{"compound": "CsPbO6I", "space_group": "P312", "system": "at 20 GPa", "method": "mBJ", "theoretical min. direct gap [eV]": 2.534}
{"compound": "Sc4La3BiO12", "space_group": "#1", "system": "(001)-plane biaxial strain: +2%", "method": "PBEsol", "theoretical min. direct gap [eV]": 3.362}
{"compound": "Ta2O5", "space_group": "#65", "system": "pressure: 6 GPa", "method": "vdW-DF2", "theoretical min. direct gap [eV]": 2.773, "experiment": "Ta2O5 (Amm2) at ambient pressure: band gap = 4.0 eV (powder, diffuse reflectance)"}
{"compound": "Hf2ZrTiO8", "space_group": "#35", "method": "AM05", "theoretical min. direct gap [eV]": 2.547}